Computed values

## PbO2 in P-3m1
r²SCAN+rVV10 results
E$_{form}$: -0.9 eV atom⁻¹
expt.: PbO2 (tetragonal, P42/mnm): formation enthalpy -277.4 kJ/mol (298 K)

## tristrontium magnesium disilicate in C2/c
r2SCAN results
computed band-gap energy: 5.6 eV
expt.: Sr3MgSi2O8 (monoclinic P21/a, P21/c): band gap 5.96 eV (powder, diffuse reflectance spectroscopy)

## Ag$_{3}$AuIn$_{2}$(SO$_{4}$)$_{6}$ in P$\bar{1}$
r²SCANh results
computed band-gap energy: 1.7 eV

## KHfON in P4/nmm, neutral hafnium vacancy (VHf), Hf-rich limit
r2SCAN results
energy of formation: 11.8 eV

## RbAgZrSeS$_{2}$ in P2$_{1}$/m
a fit to the RPA's screening (on r²SCAN's bands) results
inverse screening length: 1.24 Å⁻¹

## LiNi$_{3}$O$_{6}$ in C2/m
r2SCAN results
remark: the magnetic order is undecided
largest site-resolved magnetic moment: 0.82 μ_B
J$_{s}$: 0.00 T
ferromagnetic stabilization energy relative to the lowest competing magnetic order: 0.0 meV per magnetic atom

## KNaGa$_{2}$O(BO$_{3}$)$_{2}$ in P$\bar{3}$1c
r2SCAN results
bulk modulus B$_{0}$: 70 GPa

## Mo$_{2}$NiRu in I4/mmm
r2SCAN results
bulk modulus B$_{0}$: 279 GPa

## Hf$_{3}$GeO$_{8}$ in P$\bar{1}$
r2SCAN results
modulus of elasticity in shear: 83 GPa
E-modulus: 217 GPa

## K$_{2}$AgP in Cmcm
r²SCAN+rVV10 results
E$_{form}$: -0.4 eV atom⁻¹

## Mg$_{17}$Ga$_{12}$(1 1 0) surface in I$\bar{4}$3m
r2SCAN results
surface formation energy: 0.7 J m⁻²

## LiRhCdSn in P63mc
r²SCAN+rVV10 results
bulk modulus B$_{0}$: 94 GPa

## Na$_{2}$Li$_{2}$Sr$_{2}$CaSi$_{2}$N$_{6}$ in Cm
HSEsol results
cell volume per atom: 13 A^3/atom

## Cu$_{3}$Se$_{2}$S(1 0 0) surface in Cmcm
r2SCAN results
work function: 5.5 eV

## Mg$_{2}$SnGeP$_{4}$ in I$\bar{4}$
HSE06 results
E$_{form}$: -0.4 eV atom⁻¹

## Ba$_{2}$BiI in C2/c
r²SCAN+rVV10 results
bulk modulus B$_{0}$: 24 GPa